Calculated properties

compound; space group; system; theory; remark; result; expt.
chalcopyrite copper gallium ditelluride; -; temperature: 300; Boltzmann equation in PBEsol; -; "PBEsol-BTE ⟨κ_lat⟩ at 300 K 12.92 W/m-K; phonon thermal conductivity κph in the direction where it is lowest, from the Boltzmann equation with the PBEsol functional at 300 K 12.91 W/m-K; ratio of highest to lowest directional lattice thermal conductivity at 300 K from the Boltzmann transport equation with PBEsol 1.00; average fractional linewidth Γ/ω at T = 300 K from the phonon BTE with PBEsol force constants 1.02 %; coherence fraction κC/κL at 300 K (PBEsol, BTE) 1.42 %"; thermal conductivity = 5.5 W/(m K) (polycrystal, 97% dense, 300 K, absolute steady-state method)
MgPdTe; F-43m; temperature: 300; Boltzmann equation in PBEsol; "without scattering by electrons; metallic, and in good metals electrons carry most of the heat; the lattice part leaves out scattering by electrons, so may be too high"; "PBEsol-BTE ⟨κ_lat⟩ at 300 K 5.91 W/m-K; phonon thermal conductivity κph in the direction where it is lowest, from the Boltzmann equation with the PBEsol functional at 300 K 5.91 W/m-K; ratio of highest to lowest directional lattice thermal conductivity at 300 K from the Boltzmann transport equation with PBEsol 1.00"; -
YbMg2Bi2; P-3m1; temperature: 300; Boltzmann equation in PBEsol; without scattering by electrons; "PBEsol-BTE ⟨κ_lat⟩ at 300 K 3.22 W/m-K; phonon thermal conductivity κph in the direction where it is lowest, from the Boltzmann equation with the PBEsol functional at 300 K 2.93 W/m-K; ratio of highest to lowest directional lattice thermal conductivity at 300 K from the Boltzmann transport equation with PBEsol 1.30"; thermal conductivity = 2.8 W/(m K) (polycrystal, 95% dense, 295 K, less the electrons' part, laser flash)
Mg4STe3; Pmm2; temperature: 300; Boltzmann equation in PBEsol; -; "PBEsol-BTE ⟨κ_lat⟩ at 300 K 5.53 W/m-K; phonon thermal conductivity κph in the direction where it is lowest, from the Boltzmann equation with the PBEsol functional at 300 K 4.89 W/m-K; ratio of highest to lowest directional lattice thermal conductivity at 300 K from the Boltzmann transport equation with PBEsol 1.36; average fractional linewidth Γ/ω at T = 300 K from the phonon BTE with PBEsol force constants 1.15 %; coherence fraction κC/κL at 300 K (PBEsol, BTE) 1.33 %"; -
CaFe2O4-type CaCo2O4; -; temperature: 300; Boltzmann equation in PBEsol; -; "PBEsol-BTE ⟨κ_lat⟩ at 300 K 23.08 W/m-K; phonon thermal conductivity κph in the direction where it is lowest, from the Boltzmann equation with the PBEsol functional at 300 K 14.51 W/m-K; ratio of highest to lowest directional lattice thermal conductivity at 300 K from the Boltzmann transport equation with PBEsol 2.71; average fractional linewidth Γ/ω at T = 300 K from the phonon BTE with PBEsol force constants 0.72 %; coherence fraction κC/κL at 300 K (PBEsol, BTE) 2.27 %"; -
ZnInGaO4 (IGZO); R3m; temperature: 300; Boltzmann equation in PBEsol; -; "PBEsol-BTE ⟨κ_lat⟩ at 300 K 21.03 W/m-K; phonon thermal conductivity κph in the direction where it is lowest, from the Boltzmann equation with the PBEsol functional at 300 K 16.41 W/m-K; ratio of highest to lowest directional lattice thermal conductivity at 300 K from the Boltzmann transport equation with PBEsol 1.42; average fractional linewidth Γ/ω at T = 300 K from the phonon BTE with PBEsol force constants 1.50 %; coherence fraction κC/κL at 300 K (PBEsol, BTE) 1.00 %"; -
trirutile zinc antimonate; -; temperature: 300, grain: 50; Boltzmann equation in PBEsol; -; "PBEsol-BTE ⟨κ_lat⟩ at 300 K 15.91 W/m-K; phonon thermal conductivity κph in the direction where it is lowest, from the Boltzmann equation with the PBEsol functional at 300 K 15.66 W/m-K; ratio of highest to lowest directional lattice thermal conductivity at 300 K from the Boltzmann transport equation with PBEsol 1.05; average fractional linewidth Γ/ω at T = 300 K from the phonon BTE with PBEsol force constants 1.21 %; coherence fraction κC/κL at 300 K (PBEsol, BTE) 2.30 %; average lattice thermal conductivity for a grain size of 50 nm at 300 K (BTE, PBEsol) 7.60 W/m-K"; -
MgNa2O4Si; Pc; temperature: 300; Boltzmann equation in PBEsol; -; "PBEsol-BTE ⟨κ_lat⟩ at 300 K 5.56 W/m-K; phonon thermal conductivity κph in the direction where it is lowest, from the Boltzmann equation with the PBEsol functional at 300 K 4.68 W/m-K; ratio of highest to lowest directional lattice thermal conductivity at 300 K from the Boltzmann transport equation with PBEsol 1.43; average fractional linewidth Γ/ω at T = 300 K from the phonon BTE with PBEsol force constants 2.37 %; coherence fraction κC/κL at 300 K (PBEsol, BTE) 9.12 %"; -
AgHg2AlS4; I-4; temperature: 300; Boltzmann equation in PBEsol; -; "PBEsol-BTE ⟨κ_lat⟩ at 300 K 0.65 W/m-K; phonon thermal conductivity κph in the direction where it is lowest, from the Boltzmann equation with the PBEsol functional at 300 K 0.59 W/m-K; ratio of highest to lowest directional lattice thermal conductivity at 300 K from the Boltzmann transport equation with PBEsol 1.17; average fractional linewidth Γ/ω at T = 300 K from the phonon BTE with PBEsol force constants 5.05 %; coherence fraction κC/κL at 300 K (PBEsol, BTE) 18.44 %"; -
MgS2Zn; Pna21; temperature: 300; Boltzmann equation in PBEsol; -; "PBEsol-BTE ⟨κ_lat⟩ at 300 K 11.44 W/m-K; phonon thermal conductivity κph in the direction where it is lowest, from the Boltzmann equation with the PBEsol functional at 300 K 10.99 W/m-K; ratio of highest to lowest directional lattice thermal conductivity at 300 K from the Boltzmann transport equation with PBEsol 1.10; average fractional linewidth Γ/ω at T = 300 K from the phonon BTE with PBEsol force constants 1.32 %; coherence fraction κC/κL at 300 K (PBEsol, BTE) 1.73 %"; -
hexagonal antiperovskite Ba3BiN; -; temperature: 300; Boltzmann equation in PBEsol; -; "PBEsol-BTE ⟨κ_lat⟩ at 300 K 1.28 W/m-K; phonon thermal conductivity κph in the direction where it is lowest, from the Boltzmann equation with the PBEsol functional at 300 K 0.74 W/m-K; ratio of highest to lowest directional lattice thermal conductivity at 300 K from the Boltzmann transport equation with PBEsol 3.16; average fractional linewidth Γ/ω at T = 300 K from the phonon BTE with PBEsol force constants 5.40 %; coherence fraction κC/κL at 300 K (PBEsol, BTE) 9.31 %"; -
AlGeO3; P-31m; temperature: 300; Boltzmann equation in PBEsol; -; "PBEsol-BTE ⟨κ_lat⟩ at 300 K 39.64 W/m-K; phonon thermal conductivity κph in the direction where it is lowest, from the Boltzmann equation with the PBEsol functional at 300 K 28.58 W/m-K; ratio of highest to lowest directional lattice thermal conductivity at 300 K from the Boltzmann transport equation with PBEsol 1.58; average fractional linewidth Γ/ω at T = 300 K from the phonon BTE with PBEsol force constants 0.65 %; coherence fraction κC/κL at 300 K (PBEsol, BTE) 1.35 %"; -
orthorhombic calcium titanium trioxide; -; temperature: 300; Boltzmann equation in PBEsol; -; "PBEsol-BTE ⟨κ_lat⟩ at 300 K 3.27 W/m-K; phonon thermal conductivity κph in the direction where it is lowest, from the Boltzmann equation with the PBEsol functional at 300 K 3.14 W/m-K; ratio of highest to lowest directional lattice thermal conductivity at 300 K from the Boltzmann transport equation with PBEsol 1.11; average fractional linewidth Γ/ω at T = 300 K from the phonon BTE with PBEsol force constants 5.65 %; coherence fraction κC/κL at 300 K (PBEsol, BTE) 38.30 %"; thermal conductivity = 4 W/(m K) (295 K)
normal spinel cobalt gallate; -; temperature: 300; Boltzmann equation in PBEsol; without scattering by spins; "PBEsol-BTE ⟨κ_lat⟩ at 300 K 20.90 W/m-K; phonon thermal conductivity κph in the direction where it is lowest, from the Boltzmann equation with the PBEsol functional at 300 K 20.90 W/m-K; ratio of highest to lowest directional lattice thermal conductivity at 300 K from the Boltzmann transport equation with PBEsol 1.00"; thermal conductivity = 13.4 W/(m K) (spinel, single crystal, 298 K)
Ge2P4Sr3; P21/c; temperature: 300; Boltzmann equation in PBEsol; -; "PBEsol-BTE ⟨κ_lat⟩ at 300 K 3.82 W/m-K; phonon thermal conductivity κph in the direction where it is lowest, from the Boltzmann equation with the PBEsol functional at 300 K 3.40 W/m-K; ratio of highest to lowest directional lattice thermal conductivity at 300 K from the Boltzmann transport equation with PBEsol 1.28; average fractional linewidth Γ/ω at T = 300 K from the phonon BTE with PBEsol force constants 1.34 %; coherence fraction κC/κL at 300 K (PBEsol, BTE) 6.98 %"; -
BeTe4Zn3; P-43m; temperature: 300, grain: 20; Boltzmann equation in PBEsol; -; "PBEsol-BTE ⟨κ_lat⟩ at 300 K 16.45 W/m-K; phonon thermal conductivity κph in the direction where it is lowest, from the Boltzmann equation with the PBEsol functional at 300 K 16.45 W/m-K; ratio of highest to lowest directional lattice thermal conductivity at 300 K from the Boltzmann transport equation with PBEsol 1.00; average fractional linewidth Γ/ω at T = 300 K from the phonon BTE with PBEsol force constants 0.76 %; coherence fraction κC/κL at 300 K (PBEsol, BTE) 0.79 %; average lattice thermal conductivity for a grain size of 20 nm at 300 K (BTE, PBEsol) 2.64 W/m-K"; -